According to r2SCAN+D3(BJ)-ATM, CsClF6 in #148 ((0001) plane strained biaxially by +0.8%) has a total (electronic + ionic) dielectric constant of 8.
According to PBEsol, Sn2CuNiCo in #156 ((11-20) plane strained biaxially by -1%) has a mean atomic volume of 15 Å3/atom.
At the PBEsol+D3(BJ) level, AuPS2 in #8 shows a heat of formation of -0.1 eV atom⁻¹.
According to PBEsol, Cu2AgMg in #123 has a mean atomic volume of 14 Å3/atom.
According to revPBE0, Sb2ScAlO6 in #160 ([1-100]–[0001] shear strain: +2.25%) has a computed band gap of 5.1 eV.
At the MACE-MPA-0 (machine-learned potential) level, Al2ZnLaSi in #107 shows an elastic modulus C44 of 45.55 GPa, a VRH Poisson's ratio of 0.289, a polycrystalline longitudinal sound velocity of 5.398 km/s, a shear sound speed (polycrystalline) of 2.940 km/s and a θ_D from elastic constants of 361.7 K.
According to PET-OMat-S (machine-learned potential), Mg2GaGe in #160 has a mean atomic volume of 22 Å3/atom.
At the r2SCAN+rVV10 level, TiVCN in #160 shows an electronic density of states near the Fermi level (within about 0.2 eV) of 0.408 states/eV per atom, an average Fermi velocity of 4.385 10⁵ m/s, a Drude ħω_p (rms average over x, y and z) of 5.089 eV, a ħω_p,ab of 5.526 eV, an unscreened plasma frequency along c of 4.079 eV and a mean ρ_0 × λ over crystal directions of 9.462 10⁻¹⁶ Ω m².
At the PBEsol level, α-LiFeO2-type InLiO2 shows a mean atomic volume of 11 Å3/atom.
At the vdW-DF-C09 level, Ti6O in #162 ((11-20) plane strained biaxially by +2%) shows a mean atomic volume of 15 Å3/atom. Experimentally, unstrained Ti6O (P-31m) has a volume of 15.43 Å³/atom (diffraction).
At the r²SCAN level, hexagonal Mg3BN3 ((0001) plane strained biaxially by -2%) shows a mean atomic volume of 12 Å3/atom. Experiment gives unstrained Mg3BN3 (P63/mmc) a volume of 12.46 Å³/atom (diffraction).
According to SOGGA, ordered Sn0.2Ge0.6Si0.2 in #44 has a mean atomic volume of 24 Å3/atom.